Within PBE, Nd2Ir2O7 (neodymium iridate) (Fd-3m) (+1.5% biaxial strain in the (001) plane) is found to have an atomic volume of 13.0 Å³ per atom.
Within PBEsol, ordered CrSe0.5Te0.5 (P-6m2) is found to have an atomic volume of 19.1 Å³ per atom.
ordered PbS0.25Se0.5Te0.25 (C2/m) (-1% uniaxial strain along [010]) was studied in GFN1-xTB (tight binding), where its atomic volume equals 26.0 Å³ per atom.
ZnSe2O5 (zinc diselenite) (Pbcn) was studied in r2SCAN, where its atomic volume equals 13.4 Å³ per atom.
Within SevenNet-0 (machine-learned potential), PbTi2SnO6 (P4/mmm) is found to have an atomic volume of 12.4 Å³ per atom.
Within r2SCAN, Ge3Si7 (Imm2) is found to have an atomic volume of 20.9 Å³ per atom.
Within revTPSS, hcp Ru (P63/mmc) is found to have an atomic volume of 13.5 Å³ per atom. Experiment gives it a volume of 13.55 Å³/atom (diffraction).
rutile germanium(IV) oxide (P42/mnm) was studied in PBE, where its atomic volume equals 9.8 Å³ per atom. In experiments on it, the volume is 9.26 Å³/atom (diffraction).
α-dilithium oxide (-1% biaxial strain in the (111) plane) was studied in PBE, where its atomic volume equals 8.5 Å³ per atom. In the lab, unstrained Li2O (Fm-3m) shows a volume of 8.26 Å³/atom (diffraction).
Within rev-vdW-DF2, In2PI (P-6m2) (at 4 GPa) is found to have an atomic volume of 29.7 Å³ per atom.
Within PET-OMat-S (machine-learned potential), Cs2AuAlI6 (P4/mmm) is found to have an atomic volume of 41.2 Å³ per atom.
Within r2SCAN, MgZnO2 (C2/m) (at 5 GPa) is found to have an atomic volume of 9.3 Å³ per atom.